First-principles data

According to Boltzmann equation in PET-MAD, on a structure that the potential relaxed and DFT didn't, PbBiTeI3 (P21/m) (temperature: 300) has a coherence (tunnelling) conductivity normalised to total κ_L at 300 K (BTE, MLIP force constants) of 9.00 %, a τ_4ph⁻¹/τ_tot⁻¹ for heat-carrying phonons at T = 300 K (machine-learned potential, Boltzmann equation) of 13.0 %, a Λ_50 at 300 K (phonon BTE, MLIP) of 17.6 nm, an a-axis lattice thermal conductivity at 300 K (BTE, machine-learned potential) of 0.72 W/(m·K), a κ_L along b at 300 K (BTE, MLIP) of 1.41 W/(m·K) and a κ_L,c(300 K) from MLIP + phonon BTE of 0.19 W/(m·K).
At the Boltzmann equation in PET-MAD, on a structure that the potential relaxed and DFT didn't level, Be4PoTe3 (R3m) (temperature: 300) shows a coherence (tunnelling) conductivity normalised to total κ_L at 300 K (BTE, MLIP force constants) of 0.35 %, a τ_4ph⁻¹/τ_tot⁻¹ for heat-carrying phonons at T = 300 K (machine-learned potential, Boltzmann equation) of 11.0 %, a Λ_50 at 300 K (phonon BTE, MLIP) of 124.1 nm, an a-axis lattice thermal conductivity at 300 K (BTE, machine-learned potential) of 43.60 W/(m·K), a κ_L along b at 300 K (BTE, MLIP) of 43.60 W/(m·K) and a κ_L,c(300 K) from MLIP + phonon BTE of 21.68 W/(m·K).
At the Boltzmann equation in PET-MAD, on a structure that the potential relaxed and DFT didn't level, NaLiLu2Fe2H12 (P-4m2) (temperature: 300) shows a coherence (tunnelling) conductivity normalised to total κ_L at 300 K (BTE, MLIP force constants) of 4.00 %, a τ_4ph⁻¹/τ_tot⁻¹ for heat-carrying phonons at T = 300 K (machine-learned potential, Boltzmann equation) of 9.0 %, a Λ_50 at 300 K (phonon BTE, MLIP) of 31.5 nm, an a-axis lattice thermal conductivity at 300 K (BTE, machine-learned potential) of 5.29 W/(m·K), a κ_L along b at 300 K (BTE, MLIP) of 5.29 W/(m·K) and a κ_L,c(300 K) from MLIP + phonon BTE of 4.74 W/(m·K).
Measurements on HfSiO4 (I41/amd) find a thermal conductivity of 11 W/(m K) (polycrystal, 295 K). According to Boltzmann equation in PET-MAD, on a structure that the potential relaxed and DFT didn't, HfSiO4 (hafnium silicate) (I41/amd) (temperature: 300) has a coherence (tunnelling) conductivity normalised to total κ_L at 300 K (BTE, MLIP force constants) of 1.88 %, a τ_4ph⁻¹/τ_tot⁻¹ for heat-carrying phonons at T = 300 K (machine-learned potential, Boltzmann equation) of 3.6 %, a Λ_50 at 300 K (phonon BTE, MLIP) of 87.7 nm, an a-axis lattice thermal conductivity at 300 K (BTE, machine-learned potential) of 18.78 W/(m·K), a κ_L along b at 300 K (BTE, MLIP) of 18.78 W/(m·K) and a κ_L,c(300 K) from MLIP + phonon BTE of 26.69 W/(m·K).
At the Boltzmann equation in PET-MAD, on a structure that the potential relaxed and DFT didn't level, SrCu2O4 (Fmmm) (temperature: 300) shows a coherence (tunnelling) conductivity normalised to total κ_L at 300 K (BTE, MLIP force constants) of 2.00 %, a τ_4ph⁻¹/τ_tot⁻¹ for heat-carrying phonons at T = 300 K (machine-learned potential, Boltzmann equation) of 11.0 %, a Λ_50 at 300 K (phonon BTE, MLIP) of 22.2 nm, an a-axis lattice thermal conductivity at 300 K (BTE, machine-learned potential) of 4.62 W/(m·K), a κ_L along b at 300 K (BTE, MLIP) of 4.90 W/(m·K) and a κ_L,c(300 K) from MLIP + phonon BTE of 32.34 W/(m·K).
At the Boltzmann equation in PET-MAD, on a structure that the potential relaxed and DFT didn't level, CuCoO2 (R-3m) (temperature: 300) shows a coherence (tunnelling) conductivity normalised to total κ_L at 300 K (BTE, MLIP force constants) of 0.14 %, a τ_4ph⁻¹/τ_tot⁻¹ for heat-carrying phonons at T = 300 K (machine-learned potential, Boltzmann equation) of 10.1 %, a Λ_50 at 300 K (phonon BTE, MLIP) of 138.9 nm, an a-axis lattice thermal conductivity at 300 K (BTE, machine-learned potential) of 100.94 W/(m·K), a κ_L along b at 300 K (BTE, MLIP) of 100.94 W/(m·K) and a κ_L,c(300 K) from MLIP + phonon BTE of 108.61 W/(m·K).
At the Boltzmann equation in PET-MAD, on a structure that the potential relaxed and DFT didn't level, MgNb6O16 (P1) (temperature: 300) shows a coherence (tunnelling) conductivity normalised to total κ_L at 300 K (BTE, MLIP force constants) of 27.65 %, a τ_4ph⁻¹/τ_tot⁻¹ for heat-carrying phonons at T = 300 K (machine-learned potential, Boltzmann equation) of 4.1 %, a Λ_50 at 300 K (phonon BTE, MLIP) of 13.3 nm, an a-axis lattice thermal conductivity at 300 K (BTE, machine-learned potential) of 3.71 W/(m·K), a κ_L along b at 300 K (BTE, MLIP) of 4.00 W/(m·K) and a κ_L,c(300 K) from MLIP + phonon BTE of 3.17 W/(m·K).
According to Boltzmann equation in PET-MAD, on a structure that the potential relaxed and DFT didn't, MgZnS2 (P-4m2) (temperature: 300) has a coherence (tunnelling) conductivity normalised to total κ_L at 300 K (BTE, MLIP force constants) of 0.33 %, a τ_4ph⁻¹/τ_tot⁻¹ for heat-carrying phonons at T = 300 K (machine-learned potential, Boltzmann equation) of 8.9 %, a Λ_50 at 300 K (phonon BTE, MLIP) of 112.8 nm, an a-axis lattice thermal conductivity at 300 K (BTE, machine-learned potential) of 23.12 W/(m·K), a κ_L along b at 300 K (BTE, MLIP) of 23.12 W/(m·K) and a κ_L,c(300 K) from MLIP + phonon BTE of 16.80 W/(m·K).
According to Boltzmann equation in PET-MAD, on a structure that the potential relaxed and DFT didn't, Cs2SnSiTe4 (P21/c) (temperature: 300) has a coherence (tunnelling) conductivity normalised to total κ_L at 300 K (BTE, MLIP force constants) of 63.51 %, a τ_4ph⁻¹/τ_tot⁻¹ for heat-carrying phonons at T = 300 K (machine-learned potential, Boltzmann equation) of 14.9 %, a Λ_50 at 300 K (phonon BTE, MLIP) of 3.0 nm, an a-axis lattice thermal conductivity at 300 K (BTE, machine-learned potential) of 0.16 W/(m·K), a κ_L along b at 300 K (BTE, MLIP) of 0.16 W/(m·K) and a κ_L,c(300 K) from MLIP + phonon BTE of 0.16 W/(m·K).
According to Boltzmann equation in PET-MAD, on a structure that the potential relaxed and DFT didn't, Bi2MgO6 (magnesium bismuthate) (P42/mnm) (temperature: 300, grain: 50) has a coherence (tunnelling) conductivity normalised to total κ_L at 300 K (BTE, MLIP force constants) of 1.82 %, a τ_4ph⁻¹/τ_tot⁻¹ for heat-carrying phonons at T = 300 K (machine-learned potential, Boltzmann equation) of 5.9 %, a Λ_50 at 300 K (phonon BTE, MLIP) of 76.8 nm, an a-axis lattice thermal conductivity at 300 K (BTE, machine-learned potential) of 13.68 W/(m·K), a κ_L along b at 300 K (BTE, MLIP) of 13.68 W/(m·K) and a κ_L,c(300 K) from MLIP + phonon BTE of 12.21 W/(m·K).
At the Boltzmann equation in PET-MAD, on a structure that the potential relaxed and DFT didn't level, AgAlGe2P4 (I-42m) (temperature: 300) shows a coherence (tunnelling) conductivity normalised to total κ_L at 300 K (BTE, MLIP force constants) of 0.89 %, a τ_4ph⁻¹/τ_tot⁻¹ for heat-carrying phonons at T = 300 K (machine-learned potential, Boltzmann equation) of 9.2 %, a Λ_50 at 300 K (phonon BTE, MLIP) of 166.4 nm, an a-axis lattice thermal conductivity at 300 K (BTE, machine-learned potential) of 12.21 W/(m·K), a κ_L along b at 300 K (BTE, MLIP) of 12.21 W/(m·K) and a κ_L,c(300 K) from MLIP + phonon BTE of 9.72 W/(m·K).
According to Boltzmann equation in PET-OMat, on a structure that the potential relaxed and DFT didn't, Sr4CdMn2O9 (P321) (temperature: 300) has a coherence (tunnelling) conductivity normalised to total κ_L at 300 K (BTE, MLIP force constants) of 27.27 %, a τ_4ph⁻¹/τ_tot⁻¹ for heat-carrying phonons at T = 300 K (machine-learned potential, Boltzmann equation) of 7.6 %, a Λ_50 at 300 K (phonon BTE, MLIP) of 14.9 nm, an a-axis lattice thermal conductivity at 300 K (BTE, machine-learned potential) of 1.56 W/(m·K), a κ_L along b at 300 K (BTE, MLIP) of 1.56 W/(m·K) and a κ_L,c(300 K) from MLIP + phonon BTE of 3.28 W/(m·K).
According to Boltzmann equation in PET-MAD, on a structure that the potential relaxed and DFT didn't, Cs2PbSn (I4122) (temperature: 300) has a coherence (tunnelling) conductivity normalised to total κ_L at 300 K (BTE, MLIP force constants) of 31.00 %, a τ_4ph⁻¹/τ_tot⁻¹ for heat-carrying phonons at T = 300 K (machine-learned potential, Boltzmann equation) of 8.0 %, a Λ_50 at 300 K (phonon BTE, MLIP) of 17.6 nm, an a-axis lattice thermal conductivity at 300 K (BTE, machine-learned potential) of 0.25 W/(m·K), a κ_L along b at 300 K (BTE, MLIP) of 0.25 W/(m·K) and a κ_L,c(300 K) from MLIP + phonon BTE of 0.24 W/(m·K).
According to Boltzmann equation in PET-MAD, on a structure that the potential relaxed and DFT didn't, InRh3S6 (I41/amd) (temperature: 300) has a coherence (tunnelling) conductivity normalised to total κ_L at 300 K (BTE, MLIP force constants) of 3.27 %, a τ_4ph⁻¹/τ_tot⁻¹ for heat-carrying phonons at T = 300 K (machine-learned potential, Boltzmann equation) of 3.1 %, a Λ_50 at 300 K (phonon BTE, MLIP) of 103.2 nm, an a-axis lattice thermal conductivity at 300 K (BTE, machine-learned potential) of 10.22 W/(m·K), a κ_L along b at 300 K (BTE, MLIP) of 10.22 W/(m·K) and a κ_L,c(300 K) from MLIP + phonon BTE of 7.47 W/(m·K).
At the Boltzmann equation in PET-OMat, on a structure that the potential relaxed and DFT didn't level, Cu6ThO8 (Fm-3m) (temperature: 300, grain: 50) shows a coherence (tunnelling) conductivity normalised to total κ_L at 300 K (BTE, MLIP force constants) of 3.25 %, a τ_4ph⁻¹/τ_tot⁻¹ for heat-carrying phonons at T = 300 K (machine-learned potential, Boltzmann equation) of 4.2 %, a Λ_50 at 300 K (phonon BTE, MLIP) of 76.6 nm, an a-axis lattice thermal conductivity at 300 K (BTE, machine-learned potential) of 9.53 W/(m·K), a κ_L along b at 300 K (BTE, MLIP) of 9.53 W/(m·K) and a κ_L,c(300 K) from MLIP + phonon BTE of 9.53 W/(m·K).
At the Boltzmann equation in PET-MAD, on a structure that the potential relaxed and DFT didn't level, CuPd3O4 (Pnnm) (temperature: 300) shows a coherence (tunnelling) conductivity normalised to total κ_L at 300 K (BTE, MLIP force constants) of 0.86 %, a τ_4ph⁻¹/τ_tot⁻¹ for heat-carrying phonons at T = 300 K (machine-learned potential, Boltzmann equation) of 6.6 %, a Λ_50 at 300 K (phonon BTE, MLIP) of 109.2 nm, an a-axis lattice thermal conductivity at 300 K (BTE, machine-learned potential) of 32.73 W/(m·K), a κ_L along b at 300 K (BTE, MLIP) of 34.72 W/(m·K) and a κ_L,c(300 K) from MLIP + phonon BTE of 39.19 W/(m·K).
According to Boltzmann equation in PET-MAD, on a structure that the potential relaxed and DFT didn't, MgSe (magnesium selenide) (P42/mnm) (temperature: 300) has a coherence (tunnelling) conductivity normalised to total κ_L at 300 K (BTE, MLIP force constants) of 0.88 %, a τ_4ph⁻¹/τ_tot⁻¹ for heat-carrying phonons at T = 300 K (machine-learned potential, Boltzmann equation) of 11.8 %, a Λ_50 at 300 K (phonon BTE, MLIP) of 47.1 nm, an a-axis lattice thermal conductivity at 300 K (BTE, machine-learned potential) of 8.78 W/(m·K), a κ_L along b at 300 K (BTE, MLIP) of 8.78 W/(m·K) and a κ_L,c(300 K) from MLIP + phonon BTE of 12.23 W/(m·K).
At the Boltzmann equation in PET-MAD, on a structure that the potential relaxed and DFT didn't level, Ba3Hf2O7 (I4/mmm) (temperature: 300) shows a coherence (tunnelling) conductivity normalised to total κ_L at 300 K (BTE, MLIP force constants) of 8.93 %, a τ_4ph⁻¹/τ_tot⁻¹ for heat-carrying phonons at T = 300 K (machine-learned potential, Boltzmann equation) of 9.4 %, a Λ_50 at 300 K (phonon BTE, MLIP) of 13.5 nm, an a-axis lattice thermal conductivity at 300 K (BTE, machine-learned potential) of 5.57 W/(m·K), a κ_L along b at 300 K (BTE, MLIP) of 5.57 W/(m·K) and a κ_L,c(300 K) from MLIP + phonon BTE of 2.95 W/(m·K).
At the Boltzmann equation in PET-MAD, on a structure that the potential relaxed and DFT didn't level, Cs2I4O11 (P1) (temperature: 300) shows a coherence (tunnelling) conductivity normalised to total κ_L at 300 K (BTE, MLIP force constants) of 50.78 %, a τ_4ph⁻¹/τ_tot⁻¹ for heat-carrying phonons at T = 300 K (machine-learned potential, Boltzmann equation) of 17.6 %, a Λ_50 at 300 K (phonon BTE, MLIP) of 2.7 nm, an a-axis lattice thermal conductivity at 300 K (BTE, machine-learned potential) of 0.54 W/(m·K), a κ_L along b at 300 K (BTE, MLIP) of 0.52 W/(m·K) and a κ_L,c(300 K) from MLIP + phonon BTE of 0.50 W/(m·K).
At the Boltzmann equation in PET-MAD, on a structure that the potential relaxed and DFT didn't level, Pt3TiO8 (P-1) (temperature: 300, grain: 50) shows a coherence (tunnelling) conductivity normalised to total κ_L at 300 K (BTE, MLIP force constants) of 0.84 %, a τ_4ph⁻¹/τ_tot⁻¹ for heat-carrying phonons at T = 300 K (machine-learned potential, Boltzmann equation) of 3.2 %, a Λ_50 at 300 K (phonon BTE, MLIP) of 153.2 nm, an a-axis lattice thermal conductivity at 300 K (BTE, machine-learned potential) of 23.42 W/(m·K), a κ_L along b at 300 K (BTE, MLIP) of 14.59 W/(m·K) and a κ_L,c(300 K) from MLIP + phonon BTE of 42.02 W/(m·K).
At the Boltzmann equation in PET-MAD, on a structure that the potential relaxed and DFT didn't level, CaRh2O4 (Fd-3m) (temperature: 300) shows a coherence (tunnelling) conductivity normalised to total κ_L at 300 K (BTE, MLIP force constants) of 4.66 %, a τ_4ph⁻¹/τ_tot⁻¹ for heat-carrying phonons at T = 300 K (machine-learned potential, Boltzmann equation) of 2.7 %, a Λ_50 at 300 K (phonon BTE, MLIP) of 62.5 nm, an a-axis lattice thermal conductivity at 300 K (BTE, machine-learned potential) of 17.95 W/(m·K), a κ_L along b at 300 K (BTE, MLIP) of 17.95 W/(m·K) and a κ_L,c(300 K) from MLIP + phonon BTE of 17.95 W/(m·K).
According to Boltzmann equation in PET-OMat, on a structure that the potential relaxed and DFT didn't, HoCuO2 (P63/mmc) (temperature: 300) has a coherence (tunnelling) conductivity normalised to total κ_L at 300 K (BTE, MLIP force constants) of 0.66 %, a τ_4ph⁻¹/τ_tot⁻¹ for heat-carrying phonons at T = 300 K (machine-learned potential, Boltzmann equation) of 11.8 %, a Λ_50 at 300 K (phonon BTE, MLIP) of 159.6 nm, an a-axis lattice thermal conductivity at 300 K (BTE, machine-learned potential) of 16.14 W/(m·K), a κ_L along b at 300 K (BTE, MLIP) of 16.14 W/(m·K) and a κ_L,c(300 K) from MLIP + phonon BTE of 21.51 W/(m·K).
At the Boltzmann equation in PET-MAD, on a structure that the potential relaxed and DFT didn't level, LiZnAlF6 (P312) (temperature: 300) shows a coherence (tunnelling) conductivity normalised to total κ_L at 300 K (BTE, MLIP force constants) of 8.00 %, a τ_4ph⁻¹/τ_tot⁻¹ for heat-carrying phonons at T = 300 K (machine-learned potential, Boltzmann equation) of 6.0 %, a Λ_50 at 300 K (phonon BTE, MLIP) of 16.7 nm, an a-axis lattice thermal conductivity at 300 K (BTE, machine-learned potential) of 5.45 W/(m·K), a κ_L along b at 300 K (BTE, MLIP) of 5.45 W/(m·K) and a κ_L,c(300 K) from MLIP + phonon BTE of 6.07 W/(m·K).
According to Boltzmann equation in PET-OMat, on a structure that the potential relaxed and DFT didn't, Ho3TaO7 (P21/c) (temperature: 300) has a coherence (tunnelling) conductivity normalised to total κ_L at 300 K (BTE, MLIP force constants) of 28.84 %, a τ_4ph⁻¹/τ_tot⁻¹ for heat-carrying phonons at T = 300 K (machine-learned potential, Boltzmann equation) of 4.2 %, a Λ_50 at 300 K (phonon BTE, MLIP) of 7.0 nm, an a-axis lattice thermal conductivity at 300 K (BTE, machine-learned potential) of 1.41 W/(m·K), a κ_L along b at 300 K (BTE, MLIP) of 1.70 W/(m·K) and a κ_L,c(300 K) from MLIP + phonon BTE of 2.58 W/(m·K).